compound	space group	system	method	remark	bulk modulus K [GPa]	measured
Zr2Ti2Ag	Cmmm	-	r2SCAN meta-GGA	-	102	-
Ca2HFBr2	P-4m2	-	DFT (PBEsol)	doubtful: it relaxed to a cell whose proportions differ from the given one's by over 8%	22	-
Cs2Sr2PAs	P4mm	-	DFT (PBEsol)	-	20	-
fcc Co	-	-	DFT-LDA	-	260	bulk modulus 182 GPa (300 K)
Ba2CaTe3	P-3m1	-	SevenNet-0+D3(BJ) (machine-learned potential)	-	35	-
TiSn2O6	P-31m	on the lattice of ZrSn2O6	DFT (PBEsol)	-	140	-
FeCu3	I4/mmm	-	SevenNet-l3i5 (machine-learned potential)	-	133	-
CuC2N3	Cmcm	-	PET-MAD-S 1.6+D3(BJ) (machine-learned potential)	-	16	-
CdAl8	I4/mmm	-	PET-MAD-S 1.6 (machine-learned potential)	-	82	-
CaLiP	P63/mmc	-	DFT (PBEsol)	-	53	-
PtRhNiAl3	P4mm	-	SevenNet-l3i5 (machine-learned potential)	-	183	-
Li7Au2	P-31m	-	DFT-LDA	-	39	-
Pd3Ni3GeSi5	P4mm	-	HSE06 hybrid DFT	-	172	-
Nb2FeCo2	Immm	-	SevenNet-l3i5 (machine-learned potential)	-	189	-
Ca2Pt2Hg	Immm	-	r2SCAN meta-GGA	-	83	-
Co3Cu	P-6m2	-	PET-OMat-S (machine-learned potential)	-	172	-